DFT results

According to DFT (LDA), the Rb-Au compound RbAu5 (P6/mmm, No. 191) has a cell volume per atom of 20.6 Å³ per atom. In the lab, it shows a volume of 21.30 Å³/atom (diffraction). At the SevenNet-l3i5 (machine-learned potential) level, bismuth nickel oxide (BiNiO3) (R3c, No. 161) (+1.5% biaxial strain in the (11-20) plane) shows a cell volume per atom of 13.0 Å³ per atom.